First-principles data

| Crystal | Space group | Case | measured | Functional | Remark | Calculated band gap [eV] |
|---|---|---|---|---|---|---|
| trigonal ordered CdS0.5Te0.5 | P3m1 | - | - | B3LYP | - | 1.27 |
| KLiNb2O6 | R32 | at 16 GPa | - | DFT-r2SCAN | - | 2.59 |
| SnO2 | P3221 | - | SnO2 (P42/mnm): band gap 3.5 eV (n-type electrode) | GW (G0W0 from PBE) | - | 3.21 |
| orthorhombic CdTe5 | Pmna | +1% uniaxial strain along [010] | - | PBE+D3(BJ) | - | 0.00 |
| tetragonal PbZrO3 | P4mm | - | - | HSE03 | - | 3.07 |
| PtLiSb3 | I4mm | on the lattice of PtZnSb3 | - | PBE+D3(BJ) | - | 0.00 |
| VMoTe4 | - | sheet, on the lattice of WMoTe4 | - | DFT-r2SCAN | - | 0.00 |
| beta-Nb2N | - | -1.2% biaxial strain in the (0001) plane | unstrained Nb2N (phase not stated): band gap 0 eV (a metal, no gap) | vdW-DF-cx | - | 0.00 |
| monoclinic Hf2Ta3C5 | C2/m | on the lattice of Ti2Ta3C5 | - | rVV10 | - | 0.00 |
| 4H-SiC | - | at 6 GPa | SiC (4H, P63mc) at ambient pressure: band gap 3.27 eV | DFT-HSE06 | - | 3.21 |
| orthorhombic ordered Cd0.75Hg0.25S0.25Te0.75 | Ima2 | - | - | DFT-r2SCAN | - | 0.70 |
| orthorhombic BiPO4 | Cmcm | +0.75% biaxial strain in the (010) plane | unstrained BiPO4 (P21/c): band gap 3.92 eV (powder, diffuse reflectance) | DFT (LDA) | - | 3.70 |
| ilmenite-type LiNbO3 | R-3 | +1.2% biaxial strain in the (0001) plane | unstrained LiNbO3 (R3c): band gap 4.0 eV (approximate) | HSE06@PBE | - | 5.89 |
| orthorhombic NaInSnO4 | Pmc21 | - | - | DFT-r2SCAN | - | 2.32 |
| ZnO | F-43m | +5.4% shear strain between [001] and [110] | unstrained ZnO (zinc blende, F-43m): band gap 3.27 eV | GW (G0W0 from PBE) | - | 1.72 |
| Al2AsSb | R3m | +1.5% biaxial strain in the (0001) plane | - | PBEsol0 | - | 1.71 |
| monoclinic HfTa2Mo2C5 | C2/m | +4.5% shear strain between [100] and [010] | - | DFT-PBEsol | - | 0.00 |
| rhombohedral Lu4Y2O9 | R3 | on the lattice of La4Y2O9 | - | DFT-PBE | - | 3.30 |
| tetragonal perovskite PbTiO3 | - | at 4 GPa | - | PBE0 | - | 3.51 |
| hexagonal GaGe | P63/mmc | - | - | DFT-PBE | - | 0.00 |
| MgGe3O4 | I4mm | on the lattice of MgSn3O4 | - | LDA+U | - | 1.42 |
| In5PAs4 | I-4 | - | - | PBEsol+D3(BJ) | - | 0.00 |
| β-Si3N4 | P63/m | started as P63/m | Si3N4 (amorphous): band gap 5.0 eV (approximate value) | PBE+D3 | - | 4.31 |
| monoclinic Sb2S3 | C2/m | at 2 GPa | Sb2S3 (orthorhombic, Pnma) at ambient pressure: band gap 1.7 eV (300 K) | PBE+D3(BJ) | - | 0.46 |
| GeSi3 | Fmm2 | -0.5% uniaxial strain along [001] | - | GFN1-xTB (tight binding) | doubtful: the gap is so narrow that the bands may be crossed or inverted | 0.07 |
| kesterite Cu2ZnSiTe4 | - | - | Cu2ZnSiTe4 (tetragonal, I-42m): band gap 1.47 eV | DFT-PBE | - | 0.45 |
| orthorhombic LuYIn4Ga2 | Pmm2 | +2% biaxial strain in the (001) plane | - | vdW-DF-C09 | - | 0.00 |
| orthorhombic MgCd2CuO4 | Amm2 | - | - | SCAN | - | 0.16 |
| trigonal MoVS2Te2 | P3m1 | - | - | PBE+D3(BJ) | - | 0.00 |
| CuAu-ordered Al0.5Ga0.5N | - | +1% biaxial strain in the (001) plane | - | HSE06@PBE | - | 4.12 |
| Al2NP | R3m | -3% uniaxial strain along [1-100] | - | HSEsol | - | 0.00 |
| hexagonal CO2 | P6222 | at 9 GPa | - | GW (G0W0 from PBE) | - | 9.52 |